## Bi3SbO7 (space group P-1, triclinic)
hybrid DFT (HSE06) results
calculated band-gap energy: 3.65 eV
observed: band gap = 2.71 eV (powder, UV-vis diffuse reflectance)

## MnAuSe4 (space group P2/m)
DFT (r2SCAN) results
calculated band-gap energy: 0.00 eV

## Al2MnO4 spinel (space group Fd-3m, cubic)
hybrid DFT (HSE06) results
calculated band-gap energy: 4.62 eV

## Sc2(SeO3)2(SeO4) (space group P21/c)
r²SCANh results
calculated band-gap energy: 5.47 eV